| compound | space group | system | method | remark | result | lab value |
|---|---|---|---|---|---|---|
| tetragonal Ge1 Mo2 Ni2 Si3 | P4mm, tetragonal | - | PET-OMat-S (machine-learned potential) | - | Voigt–Reuss–Hill shear modulus 35.74 GPa; Hill Young's modulus EH 100.1 GPa; elastic modulus C11 197.0 GPa; elastic modulus C12 158.7 GPa; elastic modulus C13 138.1 GPa; elastic modulus C33 254.9 GPa | - |
| tetragonal Al1 Ga1 Mn1 | P42/mmc, tetragonal | - | SevenNet-l3i5 (machine-learned potential) | - | Voigt–Reuss–Hill shear modulus 53.37 GPa; Hill Young's modulus EH 136.3 GPa; elastic modulus C11 208.9 GPa; elastic modulus C12 24.12 GPa; elastic modulus C13 62.15 GPa; elastic modulus C33 202.4 GPa | - |
| trigonal As2 Ca2 Sr1 | P-3m1, trigonal | - | SevenNet-0 (machine-learned potential) | - | Voigt–Reuss–Hill shear modulus 11.91 GPa; Hill Young's modulus EH 31.85 GPa; elastic modulus C11 48.82 GPa; elastic modulus C12 29.19 GPa; elastic modulus C13 26.04 GPa; elastic modulus C33 38.12 GPa | - |
| triclinic Al2 Cu2 S1 Se3 | P1, triclinic | - | PET-OMat-S+D3(BJ) (machine-learned potential) | - | Voigt–Reuss–Hill shear modulus 29.34 GPa; Hill Young's modulus EH 78.02 GPa; polycrystalline Poisson's ratio ν (Hill average) 0.329; polycrystalline longitudinal sound velocity 5.020 km/s; transverse wave speed cT in a polycrystalline solid 2.532 km/s; θD from the mean sound velocity 309.3 K | - |
| trigonal Ag5 Al3 | P3m1, trigonal | - | r²SCAN | - | Voigt–Reuss–Hill shear modulus 33.26 GPa; Hill Young's modulus EH 89.97 GPa; elastic modulus C11 144.7 GPa; elastic modulus C12 91.15 GPa; elastic modulus C13 65.72 GPa; elastic modulus C33 180.9 GPa | - |
| monoclinic Ca2 Ge3 O8 | C2/m, monoclinic | - | SevenNet-l3i5 (machine-learned potential) | - | Voigt–Reuss–Hill shear modulus 55.81 GPa; Hill Young's modulus EH 146.5 GPa; polycrystalline Poisson's ratio ν (Hill average) 0.312; polycrystalline longitudinal sound velocity 6.746 km/s; transverse wave speed cT in a polycrystalline solid 3.525 km/s; θD from the mean sound velocity 511.2 K | - |
| monoclinic Hf1 S3 Se1 Sn1 | Pm, monoclinic | - | vdW-DF2 | doubtful: this method may have relaxed the cell to another structure than the given one | Voigt–Reuss–Hill shear modulus 11.94 GPa; Hill Young's modulus EH 30.36 GPa | - |
| hexagonal B6 Mg1 Ti2 | P6/mmm, hexagonal | - | PET-MAD-S 1.6 (machine-learned potential) | - | Voigt–Reuss–Hill shear modulus 194.2 GPa; Hill Young's modulus EH 420.2 GPa; elastic modulus C11 463.6 GPa; elastic modulus C12 33.19 GPa; elastic modulus C13 38.63 GPa; elastic modulus C33 366.4 GPa | - |
| rhombohedral O3 S1 | R-3c, rhombohedral | - | r²SCAN | - | Voigt–Reuss–Hill shear modulus 231.1 GPa; Hill Young's modulus EH 501.9 GPa; elastic modulus C11 438.3 GPa; elastic modulus C12 9.82 GPa; elastic modulus C13 94.61 GPa; elastic modulus C33 588.3 GPa | - |
| trigonal Cu1 Ir4 Ni1 | P3m1, trigonal | - | PET-OMat-S (machine-learned potential) | - | Voigt–Reuss–Hill shear modulus 108.8 GPa; Hill Young's modulus EH 286.6 GPa; elastic modulus C11 468.7 GPa; elastic modulus C12 179.1 GPa; elastic modulus C13 165.5 GPa; elastic modulus C33 409.4 GPa | - |
| orthorhombic Ca4 In3 Rh1 | Pmm2, orthorhombic | - | SevenNet-l3i5 (machine-learned potential) | - | Voigt–Reuss–Hill shear modulus 11.78 GPa; Hill Young's modulus EH 31.60 GPa; polycrystalline Poisson's ratio ν (Hill average) 0.341; polycrystalline longitudinal sound velocity 3.314 km/s; transverse wave speed cT in a polycrystalline solid 1.629 km/s; θD from the mean sound velocity 178.5 K | - |
| trigonal Co2 Ni3 Pt1 | P3m1, trigonal | - | EAM (force field) | - | Voigt–Reuss–Hill shear modulus 63.83 GPa; Hill Young's modulus EH 171.1 GPa; elastic modulus C11 282.6 GPa; elastic modulus C12 136.9 GPa; elastic modulus C13 116.0 GPa; elastic modulus C33 300.1 GPa | - |
| rhombohedral Bi1 Se3 Sn1 | R-3, rhombohedral | - | PET-OMAD-S+D3(BJ) (machine-learned potential) | - | Voigt–Reuss–Hill shear modulus 16.95 GPa; Hill Young's modulus EH 44.07 GPa; elastic modulus C11 67.58 GPa; elastic modulus C12 22.72 GPa; elastic modulus C13 25.23 GPa; elastic modulus C33 50.93 GPa | - |
| orthorhombic Co1 Mn1 Nb1 Pt1 | Pmmm, orthorhombic | - | PET-OMat-S (machine-learned potential) | - | Voigt–Reuss–Hill shear modulus 94.95 GPa; Hill Young's modulus EH 230.4 GPa; polycrystalline Poisson's ratio ν (Hill average) 0.213; polycrystalline longitudinal sound velocity 4.653 km/s; transverse wave speed cT in a polycrystalline solid 2.809 km/s; θD from the mean sound velocity 384.9 K | - |
| CdS | R3m | - | r²SCAN | - | Voigt–Reuss–Hill shear modulus 16.96 GPa; Hill Young's modulus EH 46.52 GPa; elastic modulus C11 85.10 GPa; elastic modulus C12 51.79 GPa; elastic modulus C13 44.18 GPa | CdS (P63mc): shear modulus 15 GPa, Young's modulus 41 GPa (polycrystal, 298 K) |
| tetragonal Cs2 F6 Fe1 Rb1 | I4/m, tetragonal | - | PET-OMat-S (machine-learned potential) | - | Voigt–Reuss–Hill shear modulus 12.00 GPa; Hill Young's modulus EH 31.85 GPa; elastic modulus C11 46.52 GPa; elastic modulus C12 26.14 GPa; elastic modulus C13 19.19 GPa; elastic modulus C33 54.31 GPa | - |
| cubic Ni1 P2 | Pa-3, cubic | in the unit cell of PtP2 | GGA-PBEsol | doubtful: differences from other cells or methods may come from unequal k-meshes, smearings or other settings | Voigt–Reuss–Hill shear modulus 73.18 GPa; Hill Young's modulus EH 161.8 GPa; elastic modulus C11 206.9 GPa; elastic modulus C12 -0.89 GPa; elastic modulus C44 57.70 GPa | - |
| tetragonal Al1 W1 Zr2 | P4/mmm, tetragonal | in the unit cell of Ti2WAl | PET-MAD-S 1.6 (machine-learned potential) | - | Voigt–Reuss–Hill shear modulus 55.76 GPa; Hill Young's modulus EH 153.6 GPa; elastic modulus C11 272.9 GPa; elastic modulus C12 186.8 GPa; elastic modulus C13 188.7 GPa; elastic modulus C33 217.8 GPa | - |
| Ba2FePbO6 | P4/mmm | - | MACE-MPA-0 (machine-learned potential) | - | Voigt–Reuss–Hill shear modulus 58.08 GPa; Hill Young's modulus EH 147.1 GPa; elastic modulus C11 185.4 GPa; elastic modulus C12 68.90 GPa; elastic modulus C13 57.43 GPa; elastic modulus C33 206.6 GPa | - |
| Ru4NiAl3 | P4/mmm | - | MACE-MPA-0 (machine-learned potential) | - | Voigt–Reuss–Hill shear modulus 109.1 GPa; Hill Young's modulus EH 277.6 GPa; elastic modulus C11 361.2 GPa; elastic modulus C12 110.1 GPa; elastic modulus C13 142.0 GPa; elastic modulus C33 315.9 GPa | - |
| triclinic Au3 O6 Sc1 | P-1, triclinic | - | GGA-PBEsol | - | Voigt–Reuss–Hill shear modulus 39.05 GPa; Hill Young's modulus EH 105.1 GPa; polycrystalline Poisson's ratio ν (Hill average) 0.346; polycrystalline longitudinal sound velocity 4.271 km/s; transverse wave speed cT in a polycrystalline solid 2.072 km/s | - |
| tetragonal Ag1 Cu2 P1 Te4 | I-42m, tetragonal | - | GGA-PBEsol | - | Voigt–Reuss–Hill shear modulus 20.30 GPa; Hill Young's modulus EH 54.59 GPa; elastic modulus C11 77.48 GPa; elastic modulus C12 51.67 GPa; elastic modulus C13 49.99 GPa; elastic modulus C33 69.78 GPa | - |
| hexagonal Mn3Sn | P63/mmc | at 2 GPa | SevenNet-l3i5 (machine-learned potential) | - | Voigt–Reuss–Hill shear modulus 57.33 GPa; Hill Young's modulus EH 148.4 GPa; elastic modulus C11 206.1 GPa; elastic modulus C12 121.3 GPa; elastic modulus C13 55.54 GPa; elastic modulus C33 210.1 GPa | Mn3Sn (hexagonal kagome, antiferromagnetic, P63/mmc) at ambient pressure: C13 18.1 GPa (single crystal, 300 K, resonant ultrasound spectroscopy), C33 165.3 GPa (single crystal, 300 K, resonant ultrasound spectroscopy) |
| orthorhombic Au3 Mn2 Pd3 | Pmmm, orthorhombic | - | MACE-MPA-0 (machine-learned potential) | - | Voigt–Reuss–Hill shear modulus 52.31 GPa; Hill Young's modulus EH 139.9 GPa; polycrystalline Poisson's ratio ν (Hill average) 0.337; polycrystalline longitudinal sound velocity 4.036 km/s; transverse wave speed cT in a polycrystalline solid 2.001 km/s; θD from the mean sound velocity 264.2 K | - |
| cubic Cu1 In1 Ni1 Zr1 | F-43m, cubic | - | PET-OMat-S (machine-learned potential) | - | Voigt–Reuss–Hill shear modulus 49.11 GPa; Hill Young's modulus EH 130.4 GPa; elastic modulus C11 165.7 GPa; elastic modulus C12 105.9 GPa; elastic modulus C44 68.48 GPa; polycrystalline Poisson's ratio ν (Hill average) 0.327 | - |
| tetragonal Cu2 Se4 Sr1 | I41/a, tetragonal | - | MACE-MPA-0 (machine-learned potential) | - | Voigt–Reuss–Hill shear modulus 12.53 GPa; Hill Young's modulus EH 34.28 GPa; elastic modulus C11 57.53 GPa; elastic modulus C12 31.97 GPa; elastic modulus C13 30.31 GPa; elastic modulus C33 98.01 GPa | - |
| monoclinic Cu1 Nb1 O3 | P21/c, monoclinic | - | MACE-MPA-0+D3(BJ) (machine-learned potential) | - | Voigt–Reuss–Hill shear modulus 48.04 GPa; Hill Young's modulus EH 130.8 GPa; polycrystalline Poisson's ratio ν (Hill average) 0.362; polycrystalline longitudinal sound velocity 6.094 km/s; transverse wave speed cT in a polycrystalline solid 2.836 km/s; θD from the mean sound velocity 422.9 K | - |
| tetragonal As1 Ga2 In3 N4 | I-4m2, tetragonal | - | PET-OMat-S (machine-learned potential) | - | Voigt–Reuss–Hill shear modulus 27.01 GPa; Hill Young's modulus EH 74.70 GPa; elastic modulus C11 166.3 GPa; elastic modulus C12 63.96 GPa; elastic modulus C13 90.06 GPa; elastic modulus C33 135.3 GPa | - |
| tetragonal Au1 Ru1 Ti4 | P4/mmm, tetragonal | - | PET-OMat-S (machine-learned potential) | - | Voigt–Reuss–Hill shear modulus 60.32 GPa; Hill Young's modulus EH 158.1 GPa; elastic modulus C11 241.6 GPa; elastic modulus C12 77.93 GPa; elastic modulus C13 115.2 GPa; elastic modulus C33 161.6 GPa | - |
| tetragonal Ag2 Hg1 Sb1 Te4 | I-42m, tetragonal | - | MACE-MPA-0 (machine-learned potential) | - | Voigt–Reuss–Hill shear modulus 5.52 GPa; Hill Young's modulus EH 15.71 GPa; elastic modulus C11 38.43 GPa; elastic modulus C12 32.43 GPa; elastic modulus C13 31.47 GPa; elastic modulus C33 40.36 GPa | - |
| orthorhombic Cs2 Mg1 Si1 | Cmcm, orthorhombic | - | PET-OMat-S (machine-learned potential) | - | Voigt–Reuss–Hill shear modulus 5.56 GPa; Hill Young's modulus EH 14.11 GPa; polycrystalline Poisson's ratio ν (Hill average) 0.268; polycrystalline longitudinal sound velocity 2.389 km/s; transverse wave speed cT in a polycrystalline solid 1.344 km/s; θD from the mean sound velocity 127.2 K | - |
| tetragonal As1 Cd1 P1 Pd5 Y1 | P4mm, tetragonal | - | MACE-MPA-0 (machine-learned potential) | - | Voigt–Reuss–Hill shear modulus 31.69 GPa; Hill Young's modulus EH 87.01 GPa; elastic modulus C11 154.7 GPa; elastic modulus C12 73.06 GPa; elastic modulus C13 106.1 GPa; elastic modulus C33 156.5 GPa | - |